We ran r2SCAN on AuIn2 [Fm-3m] (+3% biaxial strain in the (111) plane, other dimensions held) (remark: without LO-TO splitting) and found that its ω_max(Γ) is 108 cm-1.
We ran GW (G0W0 from PBE) on ZnO [F-43m] (+2.4% uniaxial strain along [110], other dimensions held) and found that its calculated min. direct gap is 1.706 eV. Measurements on unstrained ZnO (zinc blende, F-43m) find a band gap of 3.27 eV.
When beta-SiC (under biaxial strain of -3.6% in the (001) plane) is calculated with MEAM (force field), the energy difference ΔE with respect to the unstrained lattice is 38.52 meV per atom and the mean in-plane stress (negative in compression) is -17.20 GPa.
When Nb₂HfCN₂ [I4/mmm] is calculated with LDA, the ΔE_f is -1.35 eV/atom.
We ran PET-OMAD-S (machine-learned potential) on rock-salt KCl (external pressure of 2 GPa) and found that its V/N is 27.8 Å³ per atom. In the lab, KCl (Fm-3m) at ambient pressure shows a volume of 30.94 Å³/atom (diffraction).
When calcite-type CdCO₃ is calculated with HSEsol, the calculated VBM–CBM gap is 4.64 eV.
When RbW₃ [Fm3̄m] is calculated with PET-OMAD-S (machine-learned potential) (remark: doubtful: the cell and its end members may not have kept one structure), the mixing enthalpy (reference states: Rb and W, both in space group Im3̄m) is 1993 meV per atom.
We ran r2SCAN on TaWTi₂ [Fm3̄m] and found that its V/N is 16.6 Å³ per atom.
We ran SCC-DFTB (tight binding) on hexagonal diamond Si (uniaxial [112̄0] strain of +1%) and found that its energy difference ΔE with respect to the unstrained lattice is 1.013 meV per atom and its uniaxial normal stress (compression negative) is 1.590 GPa.
When LaSF [P4/nmm] (under biaxial strain of +1.5% in the (001) plane) is calculated with PBEsol, the lowest q = 0 optical phonon frequency ν_opt (minus sign if imaginary) is 89.14 cm-1, the direction-averaged lattice contribution to the thermal conductivity at room temperature is 3.956 W/m-K, the basal-plane (⊥ c) lattice thermal conductivity at room temperature is 3.991 W/m-K, the c-axis κ_lat at room temperature is 3.886 W/m-K and the lattice thermal conductivity (κ_xx + κ_yy + κ_zz)/3 at room temperature with one isotope per element is 3.960 W/m-K.
We ran r2SCAN on RuPtAgAl [F4̄3m] and found that its DOS within ~0.2 eV of E_F is 0.850 states/eV per atom, its ⟨v_F⟩ is 3.792 10⁵ m/s, its VRH shear modulus G is 58.31 GPa, its E_Hill is 159.4 GPa, its elastic stiffness c11 is 241.7 GPa and its elastic stiffness c12 is 179.0 GPa.
We ran r2SCAN on hexagonal Li₃P [P6₃/mmc] and found that its V/N is 14.5 Å³ per atom. When Li3P (P63/mmc) is measured, the volume is 14.63 Å³/atom (167 K, diffraction).